First-principles data

Compound & Space group & System & Theory & Remark & Bulk elastic modulus [GPa] & experimental value \\
\hline
Al2NP & R3m & - & DFT-LDA & - & 115 & - \\
Al$_{3}$P$_{2}$As & I$\bar{4}$m2, tetragonal & - & DFT (PBE) & - & 77 & - \\
tetra-auricupride (AuCu) & - & - & CHGNet 0.3.0 (machine-learned potential) & - & 136 & AuCu (alloy, Fm-3m): bulk modulus 163 GPa ((C11+2C12)/3 from measured elastic constants) \\
Pb2CdBr6 & P3m1 & - & DFT-LDA & - & 22 & - \\
Al$_{3}$As$_{2}$Sb & I$\bar{4}$m2, tetragonal & - & DFT (PBEsol) & - & 65 & - \\
ordered GaTe0.25Se0.25S0.5 & P3m1, no. 156 & - & SevenNet-0+D3(BJ) (machine-learned potential) & - & 24 & - \\
ZrN & P63/mmc & on the lattice of NbN & DFT (PBEsol) & - & 418 & unstrained ZrN (cubic rocksalt, Fm-3m): bulk modulus 249 GPa \\
Zn$_{4}$SSe$_{2}$Te & Amm2, orthorhombic & - & PET-OMAD-S (machine-learned potential) & - & 60 & - \\
In$_{2}$Al$_{3}$P$_{5}$ & Imm2, orthorhombic & - & PET-OMAD-S+D3(BJ) (machine-learned potential) & - & 80 & - \\
HfWO$_{5}$ & Pm, monoclinic & - & PET-OMat-S (machine-learned potential) & - & 121 & - \\
Lu2GaAlO6 & C2/m & - & MACE-MPA-0 (machine-learned potential) & - & 177 & - \\
B6AlP7 & R3m & - & PET-MAD-S 1.6 (machine-learned potential) & - & 150 & - \\
h-ScN & P63/mmc & - & DFT (PBE) & - & 161 & ScN (Fm-3m): bulk modulus 221 GPa (powder, synchrotron XRD in a diamond anvil cell to 53.9 GPa) \\
InGa$_{2}$Sb$_{3}$ & I$\bar{4}$m2, tetragonal & - & DFT-LDA & - & 52 & - \\
Pb$_{2}$MgS$_{2}$Se & P$\bar{3}$m1, trigonal & - & PET-OMat-S (machine-learned potential) & - & 54 & - \\
In$_{2}$SeS & R3m, rhombohedral & - & SevenNet-l3i5+D3(BJ) (machine-learned potential) & - & 32 & - \\
Ga$_{2}$PAs & P3m1, trigonal & cell parameters taken from In$_{2}$PAs & PET-OMAD-S (machine-learned potential) & - & 23 & - \\
calcite-type gallium borate & - & - & r2SCAN+rVV10 & - & 220 & - \\
chalcopyrite magnesium silicon nitride & - & - & r2SCAN meta-GGA & - & 188 & MgSiN2 (Pna21): bulk modulus 184 GPa (powder) \\
W$_{2}$MoO$_{9}$ & P$\bar{3}$m1, trigonal & - & PET-MAD-S 1.6 (machine-learned potential) & - & 213 & - \\
GeZrO3 & Pm-3m & - & DFT (PBEsol) & - & 171 & - \\
HfC (hafnium monocarbide) & Fm$\bar{3}$m, cubic & cell parameters taken from NbC & DFT (PBE) & - & 363 & unstrained HfC (rock salt, Fm-3m): bulk modulus 243 GPa (single crystal, from measured single-crystal elastic constants) \\
CoCuAl$_{2}$ & P4/mmm, tetragonal & - & SevenNet-0 (machine-learned potential) & doubtful: it relaxed to a cell whose proportions differ from the given one's by over 8% & 152 & - \\
SnSi$_{7}$ & Pm, monoclinic & cell parameters taken from GeSi$_{7}$ & DFT (PBE) & - & 101 & - \\